Calculated properties

With r2SCAN meta-GGA, we obtain for NiSi (Pmmn) (at p = 12 GPa) a volume of 10.7 Å³ per atom. Experiment gives NiSi (Pnma) at ambient pressure a volume of 12.10 Å³/atom (diffraction).
Calculations on Mn4N (Pm-3m) (+1.2% (111) biaxial strain) with DFT (PBEsol) yield a volume of 10.2 Å³ per atom. In experiments on unstrained Mn4N (Pm-3m), the volume is 11.57 Å³/atom (diffraction).
With DFT (PBE), we obtain for TlGaPAs (Pmm2) (+1.5% (001) biaxial strain) a volume of 26.5 Å³ per atom.
With DFT (PBEsol), we obtain for Sn6PbSi3 (Cm) (ε_[100] = -3%, uniaxial) a volume of 29.8 Å³ per atom.
With optB88-vdW, we obtain for CrSe2 (P-3m1) a volume of 20.9 Å³ per atom.
Calculations on Ti4Ni3P8 (P-4m2) (-2.4% (001) biaxial strain) with DFT (PBE) yield a volume of 13.3 Å³ per atom.
With SevenNet-l3i5 (machine-learned potential), we obtain for MgZnO2 (P4/mmm) a volume of 9.9 Å³ per atom.
Calculations on Pb2HfSnO6 (P4/mmm) with DFT (PBEsol) yield a volume of 13.6 Å³ per atom.